DFT results

With PET-OMATPES (a learned potential that was trained on r2SCAN), at its own relaxed structure and not DFT's, we obtain for tetragonal Fe2B [I4/mcm] a volume per atom of 9.1 A^3/atom. Measurements on Fe2B (I4/mcm) find a volume of 9.24 Å³/atom (diffraction). With BLYP, we obtain for AgIO₃ [Pca2₁, #29] a calculated band gap of 2.35 eV. As measured, AgIO3 (Pca21) has a band gap of 3.4 eV (approximate value). With mBJ, we obtain for Rb2CuVS4 [Fddd] (on the r2SCAN+rVV10 structure) a calculated minimum vertical gap between the valence and conduction bands of 1.81 eV. With HSEsol, we obtain for Heusler LiPd₂Ge a lattice parameter a of 5.962 Å. Measurements on LiPd2Ge (Fm-3m) find a = 6.01 Å (Heusler (L2_1A type), X-ray diffraction). Calculations on chalcopyrite ZnSiAs₂ with r²SCAN yield a ΔEf of -0.28 eV per atom. In experiments on ZnSiAs2 (I-42d), the formation enthalpy is -92.9 kJ/mol. With PBE, we obtain for wurtzite GaN (remark: the highest of several in any direction) a zone-centre longitudinal optic mode frequency of 696 cm^-1. In the lab, GaN (P63mc) shows a zone-centre LO phonon of 735 cm⁻¹ (wurtzite, 298 K). Calculations on RbInS2 [C2/c] with B3LYP yield a ΔEf of -1.14 eV per atom. With revPBE, we obtain for Tl₄PbTe₃ (thallium lead telluride) [I4/mcm, #140] a lattice parameter a of 9.117 Å and a c-axis length of 13.770 Å. In experiments on it, a = 8.849, c = 13.059 Å (diffraction). Calculations on RbCoF3 [Pm-3m] with r2SCAN0 yield a ΔEf of -3.00 eV per atom. With PBE+D3, we obtain for C14 YOs2 [P63/mmc] a magnetization M of 0.00 μB per atom. Calculations on CuAl2-type Zr₂Ni with optB88-vdW yield a ΔEf of -0.36 eV per atom. When it is measured, the formation enthalpy is -112 kJ/mol (powder, calorimetry). With HSE06, we obtain for sillenite Bi₁₂GeO₂₀ a stiffness matrix element C33 of 119 GPa, a stiffness matrix element C44 of 20.9 GPa and a stiffness matrix element C66 of 20.9 GPa. In experiments on Bi12GeO20 (I23), the C44 is 25.5 GPa (cubic, single crystal). Calculations on spinel MnFe₂O₄ [Fd-3m, #227] with AM05 yield a m_spin(Mn) of 2.83 μB and a m_spin(Fe) of 3.51 μB. In the lab, it shows an ordered moment of 4.6 μB (spinel, for Mn, 4.2 K, tetrahedral A-site average, about 81% Mn, rest Fe, neutron diffraction) and an ordered moment of 3.78 μB (spinel, for Fe, 300 K, octahedral B-site average, about 90% Fe, rest Mn, neutron diffraction). With AM05, we obtain for inverse spinel MgFe₂O₄ [Imma, #74] (remark: without LO-TO splitting) an ω_max(Γ) of 618 cm^-1. With evGW0, we obtain for Rb(H₂SeO₃)(HSeO₃) [P2₁2₁2₁, #19] (geometry optimized with r2SCAN) a calculated band gap of 7.46 eV. In the lab, Rb(H2SeO3)(HSeO3) (P212121) shows an optical gap of 4.84 eV (single crystal, 293 K, optical absorption edge). With AM05, we obtain for half-Heusler GdPdBi a m_spin(Gd) of 6.94 μB. Calculations on Rb3Sb2Br9 [P-3m1] with HSEsol yield a volume per atom of 36.0 A^3/atom. In the lab, Rb3Sb2Br9 (P-3m1) shows a volume of 37.89 Å³/atom (diffraction). With HSEsol, we obtain for Ba4Ga4SnSe12 [P-421c] a volume per atom of 28.4 A^3/atom. Measurements on it find a volume of 28.69 Å³/atom (153 K, diffraction). Calculations on the La-Ni compound La₃Ni [Pnma, #62] with LDA yield a lattice parameter a of 6.906 Å, a b-axis length of 9.849 Å and a c-axis length of 6.352 Å. With HISS, we obtain for defect chalcopyrite CdGa₂S₄ (geometry optimized with r2SCAN) a calculated minimum vertical gap between the valence and conduction bands of 3.82 eV. In the lab, it shows a smallest direct gap of 3.44 eV (optical absorption). With PBE0, we obtain for osbornite (TiN) a shear modulus (isotropic average) of 208 GPa, an isotropic modulus of elasticity E of 511 GPa, a polycrystalline Poisson's ratio ν of 0.230, a stiffness matrix element C11 of 641 GPa, a stiffness matrix element C12 of 154 GPa and a stiffness matrix element C13 of 154 GPa. Experimentally, it has a shear modulus of 173 GPa (Brillouin scattering), a Young's modulus of 440 GPa, a Poisson's ratio of 0.22 (ceramic), a C11 of 625 GPa (cubic) and a C12 of 165 GPa (cubic). With MS2, we obtain for LuAu2 [I4/mmm] a ΔEf of -0.85 eV per atom. Calculations on NaLiHSiB₃O₈ [P2₁/c, #14] with PBE yield a shear modulus (isotropic average) of 34.8 GPa, an isotropic modulus of elasticity E of 85.6 GPa, a polycrystalline Poisson's ratio ν of 0.229, a stiffness matrix element C11 of 117 GPa, a stiffness matrix element C12 of 24.7 GPa and a stiffness matrix element C13 of 10.4 GPa. With SCAN, we obtain for beta-MgMoO4 [C2/m] a volume per atom of 13.2 A^3/atom. Measurements on it find a volume of 13.23 Å³/atom (293 K, diffraction). Calculations on Li₂ZrF₆ (lithium zirconium fluoride) [P-31m, #162] with PBEsol, harmonic, on the crystal relaxed again in that yield a highest Γ-point phonon frequency including LO-TO splitting of 620 cm^-1. With HSE06+D3, we obtain for chalcopyrite AgGaSe₂ [I-42d, #122] an electronic dielectric constant of 6.92. Experiment gives AgGaSe2 (I-42d) an electronic permittivity of 6.8 (298 K). With BLYP, we obtain for GdFe₃(BO₃)₄ [R32, #155] a calculated minimum vertical gap between the valence and conduction bands of 0.98 eV. Calculations on CaZn₂P₂ (calcium zinc phosphide) [P-3m1, #164] with r²SCAN yield a volume per atom of 19.0 A^3/atom. As measured, CaZn2P2 (P-3m1) has a volume of 19.31 Å³/atom (diffraction). Calculations on nickelphosphide (Ni₃P) with rVV10 yield a volume per atom of 11.2 A^3/atom. Experiment gives Ni3P (I-4) a volume of 10.98 Å³/atom (diffraction). Calculations on CaFeSi₂O₆ [C2/c, #15] with r2SCAN+U, Reuss's bound at 300 K yield a bulk modulus of 103 GPa. In experiments on it, the bulk modulus is 119 GPa (hedenbergite, powder, isothermal, pressure derivative assumed 4, static compression). Calculations on BiVO₂(SeO₃)₂ [P2₁/c, #14] with RPBE (remark: it relaxed far from the starting structure) yield a ΔEf of -1.22 eV per atom. Calculations on rocksalt KBr [Fm-3m, #225] (r2SCAN+rVV10 optimized structure) with evGW0 yield a calculated band gap of 7.90 eV. Experimentally, it has a band gap of 7.4 eV (rock salt, mostly low-temperature values).